Simulation summary

Crystal & Space group & Case & Method & Result & lab value \\
\hline
Mo$_{2}$S$_{3}$Te & P-6m2, #187 & biaxial ε$_{∥}$ = -2%, (0001) plane & DFT (LDA) & calculated band gap 0.0 eV & - \\
Ge$_{2}$N$_{2}$O & Cmc2$_{1}$, #36 & at the lattice parameters of Ti$_{2}$N$_{2}$O & MACE-MPA-0 (machine-learned potential) & shear modulus (Hill average) 46.91 GPa; Young's modulus (Hill average) 110.0 GPa; Poisson's ratio (Hill average) 0.172; longitudinal speed of sound in a polycrystal 5.637 km/s; transverse speed of sound in a polycrystal 3.546 km/s; elastic Debye temperature 453.3 K & - \\
BiVLi$_{2}$O$_{6}$ & R3, #146 & - & GW (G₀W₀@PBE) & calculated smallest direct gap 2.331 eV & - \\
In$_{2}$Au & Fm-3m, #225 & - & WC & volume 23 Å³ per atom & volume 22.91 Å³/atom (diffraction) \\